Formula, Space group, Case, Functional, Remark, Result, experiment
half-Heusler ZrCoAs, -, -, r²SCAN, -, V/N 16.3 Å3/atom, -
NiPd2Zn, #225, on the lattice of NiAu2Zn, r²SCAN, -, total magnetic moment per atom 0.23 μB/atom, -
In2GaN3, P-3m1, -2% biaxial strain in the (0001) plane, HSE06@PBE, -, calculated smallest direct gap 1.756 eV, -
epsilon-FeSi, P213, "+3% biaxial strain in the (001) plane, other dimensions held", r²SCAN, -, lowest zone-center optical phonon frequency (negative if imaginary) 210.8 cm-1, -
ZnAlAsS, #160, -, MS-B86bl, -, electron effective mass m* 0.19 mₑ, -
IrNi2Ge4, #166, -, RPA@r2SCAN, -, formation energy -0.17 eV per atom, -
rutile SnO2, P42/mnm, -1.2% biaxial strain in the (100) plane, GGA-PBEsol, without LO-TO splitting, highest optical phonon frequency at Γ 740 cm-1, "unstrained SnO2 (rutile, P42/mnm): highest zone-centre phonon = 782 cm⁻¹ (single crystal, B2g)"
Au2AlAsS4, #1, -, r²SCAN, doubtful: it relaxed to a cell whose proportions differ from the given one's by over 8%, formation energy -0.38 eV per atom, -
rubidium tetrachloropalladate (Rb2PdCl4), #123, on the lattice of K2PdCl4, GGA-PBEsol, -, mean nearest-neighbour distance 2.552 Å; mean Rb-site bond distance (CN = 8) 3.194 Å, -
Nb2W, #164, -, TPSS, -, DOS near E_F (about ±0.4 eV) 0.958 states/eV per atom, -
AuPd2Zn, #123, -, r²SCAN, -, "polarization-averaged intraband plasma energy 6.098 eV; ħω_p,ab 5.637 eV; intraband plasma frequency ω_p (E ∥ c) 6.927 eV; ρλ figure of merit for c-axis transport 9.826 10⁻¹⁶ Ω m²", -
WHfVO6, #149, -, rMS-RPBEl, not the ground state, formation energy -2.35 eV per atom, -
yttrium orthoaluminate (YAlO3), #167, -, GGA-PBEsol, without LO-TO splitting, highest optical phonon frequency at Γ 760 cm-1, -
Zn2Ge2P3Sb, #5, -, HSE06, -, calculated smallest direct gap 1.417 eV, -
Sc3VO4Br4, Fmm2, at 3 GPa, r2SCAN+D3(BJ), -, maximum distance from V to its first-shell neighbors 2.127 Å; relative volume change -6.567 %, -
GaAlNAs, #156, at 9 GPa, r2SCAN+D3(BJ)-ATM, -, V/N 15.2 Å3/atom, -
Mg2Cd3ZnSe6, #115, -, r²SCAN, -, density ρ 4.761 g/cm3; mean nearest-neighbour distance 2.570 Å; unit cell dimension a 4.232 Å; c-axis length 18.01 Å; mean Se-site bond distance (CN = 4) 2.596 Å, -
Zr2TiSi6, C222, -, GGA-PBEsol, -, DOS near E_F (about ±0.2 eV) 0.448 states/eV per atom; VRH shear modulus G 104.3 GPa; Young's modulus E in the Hill approximation 252.1 GPa; VRH Poisson's ratio 0.208; longitudinal sound velocity v_l (polycrystalline) 7.722 km s⁻¹; v_t (polycrystal) 4.688 km s⁻¹, -
CsBaN3O6, #146, -, HSE06, without LO-TO splitting, highest optical phonon frequency at Γ 1431 cm-1, -
Cs2Rb2K3NaS4, Fmm2, -, GGA-PBEsol, without LO-TO splitting, highest optical phonon frequency at Γ 192 cm-1, -
V2Au, #12, -, MS0, -, V/N 14.4 Å3/atom, -
MgZn3O4, #215, -, DD-r2SCANH, -, calculated band gap 3.85 eV, "MgZn3O4 (alloy, P63mc): band gap = 3.83 eV (film, optical absorption)"
Ba2LuAsO6, #225, -, r²SCAN, -, density ρ 7.637 g/cm3; mean nearest-neighbour distance 2.103 Å; unit cell dimension a 8.142 Å; mean As-site bond distance (CN = 6) 1.866 Å, -
K6S2Se, #139, -, PET-OMat-S (machine-learned potential), without LO-TO splitting, highest optical phonon frequency at Γ 195 cm-1, -